Computed values

BaSrZn2Ge2 (#187), neutral Ge(i), 24-atom cell; WC; density of states within about 0.4 eV of the Fermi energy: 0.366 states/eV per atom
3R-molybdenum disulfide (#160), two-dimensional structure, 1 layer; PBE+D3(BJ); effective mass of electrons: 0.48 m_e
WIrO4(010) surface (#65), 13.4 Å film; SevenNet-l3i5 (machine-learned potential); surface energy γ: 0.81 J/m²
MnFe6 (C2/m); MEAM (force field); bulk modulus: 165 GPa
Cu3Ti-type Cu3Sn(100) surface, 8.4 Å film; PW91 (remark: doubtful: it includes the strain energy of another functional's geometry); surface energy γ: 0.68 J/m²
Hf2ReZn(110) surface (#225), 4.6 Å film; DFT (PBEsol); density of states within about 0.2 eV of the Fermi energy: 1.011 states/eV per atom
TiAl2(001) surface (#141), 12.1 Å film; SevenNet-l3i5 (machine-learned potential); surface energy γ: 1.46 J/m²
SrFe2As2 (I4/mmm); DFT (PBE) (remark: doubtful); volume per atom: 18.4 Å^3/atom [expt.: volume 19.04 Å³/atom (diffraction)]
diplatinum silicide (Pt2Si) (#139), neutral V(Pt), 24-atom cell, Si-rich; DFT (PBEsol); energy of formation: 0.76 eV
chalcopyrite CuInSe2 (I-42d), (110) surface, 8.3 Å film; PBE+D3(BJ) (remark: doubtful: it includes the strain energy of another functional's geometry); surface energy γ: 0.60 J/m²
CuTe2Cl (#14), two-dimensional structure, 1 layer; PBE+D3; IP: 4.69 eV
Ga3PAsSb (P3m1); PET-OMat-S (machine-learned potential); elastic constant C44: 31.38 GPa; VRH Poisson's ratio: 0.242; Vickers hardness predicted by an empirical model: 5.160 GPa; longitudinal wave velocity of the polycrystalline aggregate: 4.542 km s⁻¹; transverse acoustic velocity vT in polycrystalline form: 2.648 km s⁻¹; elastic Debye temperature θD: 299.9 K